First-principles data

PBEsol gives Ge2HfO8Si (I-4m2, tetragonal) a density of 6.255 g/cm³, a mean distance to the nearest neighbour of 1.752 Å, a lattice constant a of 6.486 Å, a lattice constant c of 6.057 Å and a mean distance from the Ge site to its first shell of neighbours of 1.982 Å.
rev-vdW-DF2 predicts that Lu4N2TeSSe (Cm) (remark: doubtful: it includes the strain energy of another functional's geometry) has an energy of mixing from Lu4N2S2Se and Lu4N2Te2Se in the C2/m structure of 22.08 meV/atom.
r2SCAN gives TaW2S4 (C2/m) a formation energy of -0.68 eV/atom.
LDA predicts that FrRbK2OI2 (I4mm) has a calculated smallest direct gap of 1.094 eV.
r²SCAN+rVV10 gives AuGa2La3 (P4/mmm, tetragonal) a calculated band gap of 0.00 eV.
vdW-DF-cx gives Rb2CaCl4 (I4/mmm) a lowest optical phonon at the zone centre (negative if imaginary) of 29.32 cm⁻¹.
optB86b-vdW+SOC predicts that NNi4 (Pm-3m, cubic) (-0.8% isotropic strain within the (001) plane) has a density of states within about 0.2 eV of the Fermi level of 1.593 states/eV per atom, a largest spin moment on one atom of 0.609 μB and a largest orbital moment on one atom, in size of 0.090 μB.
OFR2 predicts that ordered In0.375Ga0.625P (P3m1, trigonal) (remark: doubtful: it includes the strain energy of another functional's geometry) has a formation energy of -0.36 eV/atom.
PBEsol gives HfLa2O7Zr (Cm, monoclinic) (at 15 gigapascals) a static dielectric constant of 22.7.
PET-OMAD-S (machine-learned potential) gives MoSi6W2 (Fmmm, orthorhombic) a volume of 13.3 Å³/atom.
In the lab, BaHfN2 (P4/nmm) shows a smallest direct gap of 2.18 eV (298 K, diffuse reflectance). LDA predicts that BaHfN2 (P4/nmm, tetragonal) has a calculated smallest direct gap of 1.161 eV.
OFR2 gives Hf2In2N (R-3m) a volume of 18.3 Å³/atom.
PET-OMAD-S+D3(BJ) (machine-learned potential) predicts that BF2 (P21/c, monoclinic) (at 2 gigapascals) (remark: doubtful: it relaxed to a cell whose proportions differ from the given one's by over 8%) has a lowest optical phonon at the zone centre (negative if imaginary) of 60.38 cm⁻¹.
HSE12 gives F6LiRb2Sc (Fm-3m, cubic) a calculated band gap of 10.13 eV.
r2SCAN gives Co4HfIr (F-43m, cubic) a lowest optical phonon at the zone centre (negative if imaginary) of 113.2 cm⁻¹.
HSE06 predicts that PbTi2 (Cmcm, orthorhombic) (remark: doubtful: it relaxed to a cell whose proportions differ from the given one's by over 8%; without LO-TO splitting) has a highest zone-center phonon frequency of 252 cm-1.
PET-OMat-S (machine-learned potential) gives Co4Si (I4/m, tetragonal) a volume of 10.7 Å³/atom.
HSE06 gives Ti2Pd2GeSi (R3m) (remark: without LO-TO splitting) a highest zone-center phonon frequency of 326 cm-1.
r²SCAN+D3(BJ) predicts that S8V3W (P-6m2, hexagonal) (at the lattice parameters of WMo3S8) has a mean distance to the nearest neighbour of 2.366 Å and a mean distance from the V site to its 6 nearest neighbours of 2.353 Å.
LDA (VWN) predicts that GaGeMg2 (R3m, rhombohedral) has a density of states within about 0.2 eV of the Fermi level of 0.405 states/eV per atom and a mean Fermi velocity of 7.894 10⁵ m/s.
SevenNet-0 (machine-learned potential) gives Al4CuInO8 (R3m, rhombohedral) a formation energy of -2.36 eV/atom.
PBEsol predicts that K4LiNa3S2Se2 (Fmm2, orthorhombic) has a static dielectric constant of 9.4.
r2SCAN gives GeLiP (R3m, rhombohedral) a formation energy of -0.22 eV/atom.
PBEsol+D3 gives F4KTl3 (Pm, monoclinic) a hole mass (harmonic mean over directions) of 0.786 m_e.